Compound  Space group  Case  Theory  Remark  Result  lab value
tetragonal HfTiCoIn  P4mm, #99  -  HSE06 hybrid DFT  doubtful  total magnetic moment per atom 0.13 μB per atom  -
orthorhombic InGa4AlP6  Pmm2, #25  uniaxial strain ε = +2% along [001]  GFN1-xTB (tight binding)  -  V/N 22.8 A^3/atom  -
monoclinic Ba2CaWO6 (barium calcium tungstate)  C2/m, #12  -  DFT (PBEsol)  -  V/N 14.6 A^3/atom  Ba2CaWO6 (I4/m): volume 14.81 Å³/atom (diffraction)
tetragonal Nb2Cr3  I4/mmm, #139  -  r2SCAN meta-GGA  -  DOS near E_F (about ±0.2 eV) 0.688 states/eV per atom  -
CuNbO3  R-3  -  HSE06 hybrid DFT  -  theoretical E_g 2.37 eV  CuNbO3 (C2/m): band gap 1.89 eV (powder, diffuse reflectance)
monoclinic Sr2HfSnO6  C2/m, #12  at p = 10 GPa  DFT (PBEsol)  -  V/N 12.6 A^3/atom  -
monoclinic CoPtAl2  P21, #4  uniaxial strain ε = +0.75% along [100]  PET-OMat-S (machine-learned potential)  -  V/N 13.6 A^3/atom  -
triclinic CrPtF6  P-1, #2  non-spin-polarized  HSE06 hybrid DFT  doubtful  theoretical E_g 1.81 eV  -
β-tin selenide  -  under biaxial strain of +1.5% in the (001) plane  r2SCAN+rVV10  -  V/N 27.0 A^3/atom  unstrained SnSe (Fm-3m): volume 27.27 Å³/atom (diffraction)
tetragonal BaCuCrAs2  I-4m2, #119  moments aligned in the same direction  TM  -  DOS near E_F (about ±0.4 eV) 0.443 states/eV per atom; spin polarisation near the Fermi level 83.74 %; largest local spin magnetic moment μ_spin 2.980 μB  -
orthorhombic Pb3O4 (red lead)  Pbam, #55  under biaxial strain of -0.5% in the (001) plane  r2SCAN meta-GGA  -  electron band mass 0.55 mₑ  -
tetragonal Ti5FeZn4  P4/mmm, #123  -  DFT (PBEsol)  -  total magnetic moment per atom 0.02 μB per atom  -
Hf2TiSe6  C2/m  -  rev-vdW-DF2  -  DOS near E_F (about ±0.2 eV) 0.153 states/eV per atom  -
monoclinic Mg2SnSi2O8  C2/m, #12  -  SevenNet-0 (machine-learned potential)  -  bulk elastic modulus 149 GPa  -
B2 nitinol  Pm-3m, #221  -  r2SCAN meta-GGA  -  V/N 13.3 A^3/atom  TiNi (P21/m): volume 13.64 Å³/atom (diffraction)
rhombohedral CsRb3Gd4S8  R-3m, #166  -  HSE06 hybrid DFT  -  electron band mass 0.52 mₑ  -
orthorhombic Mg8SeTe7  Pmm2, #25  -  DFT-LDA  -  electron band mass 0.16 mₑ  -
cubic Rb2AgRhF6  Fm-3m, #225  -  LDA (VWN)  -  theoretical E_g 1.09 eV  -
trigonal LaGaN2  P3121, #152  -  OFR2  -  theoretical E_g 2.64 eV  -
Ti4Nb4Ta4CoCu3  P-43m  -  HSE06 hybrid DFT  doubtful: the cells may be in different spin or electronic states, so their differences needn't come from the stated change  total magnetic moment per atom 0.03 μB per atom  -
monoclinic C8H6S2  P21/c, #14  -  rVV10  doubtful  harmonic mean of the directional hole effective masses 4.005 mₑ  -
Pt4Cu2InGa  P4/mmm  -  PET-MAD-S 1.6 (machine-learned potential)  -  lowest ω_opt(Γ) (< 0 if imaginary) 24.74 cm^-1  -
trigonal Ca3Au2Cd2Sb4  P-3m1, #164  using the Ca3Au2Zn2Sb4 cell parameters  SG4  -  theoretical E_g 0.00 eV  -
cubic CrS2 (chromium disulfide)  Fd-3m, #227  -  rev-vdW-DF2  -  DOS near E_F (about ±0.4 eV) 0.705 states/eV per atom; spin polarisation near the Fermi level 79.20 %; largest local spin magnetic moment μ_spin 2.266 μB; relative energy (octahedral 1T polymorph taken as zero) 27.62 meV atom⁻¹  -